DFT results

crystal  space group  case  method  remark  result  experiment
Al4SeS3  P-3m1  P-3m1 order with 17% unlike pairs  MACE-MPA-0 (machine-learned potential)  doubtful: it includes the strain energy of another functional's geometry  ΔE relative to the P3m1 configuration 0.395 meV per atom  -
Mg$_{2}$Ni  Fm$\bar{3}$m  -  DFT-PBE  -  formation energy per atom 0.0 eV/atom  Mg2Ni (P6222): formation enthalpy -51.9 kJ/mol
W$_{3}$Nb$_{3}$PtAg  Pmmm  -  DFT (LDA)  -  density of states within about 0.2 eV of the Fermi energy 0.956 states/eV per atom  -
IrTe$_{2}$  C2/m  -1% (001) biaxial strain  TPSS  -  computed bandgap energy 0.0 eV  unstrained IrTe2 (C2/m): band gap 0 eV (a metal, no gap)
BAl$_{7}$N$_{8}$  P3m1  -  DFT-PBEsol  -  formation energy per atom -1.4 eV/atom  -
BaSrNb$_{2}$O$_{6}$  P4/mmm  biaxially strained by +3% in the (100) plane, cell otherwise fixed  DFT-PBE  -  computed bandgap energy 0.0 eV  -
Sn2Si2CGe3  Amm2  +0.5% uniaxial strain along [010]  DFT-PBEsol  -  computed bandgap energy 0.0 eV  -
ZnInAl  P4mm  -  revTPSS  doubtful: it includes the strain energy of another functional's geometry  formation energy per atom 0.2 eV/atom  -
Sr$_{2}$Zr$_{2}$As$_{3}$Cl$_{3}$  Amm2  -  PET-OMAD-S (machine-learned potential)  -  formation energy per atom -1.4 eV/atom  -
Sr2SnNbO6  P4/mmm  -  DFT (LDA)  -  volume per atom 13 Å3/atom  -
PtCu3Al8  C222  +1.5% biaxial strain in the (001) plane  DFT-PBE  -  volume per atom 16 Å3/atom  -
AuI  P4$_{2}$/ncm  -  PBE+D3(BJ)  -  lowest zone-center optical phonon frequency (negative if imaginary) 18.63 1/cm; mean high-frequency relative permittivity 7.611; directionally averaged long-wavelength refractive index 2.759  -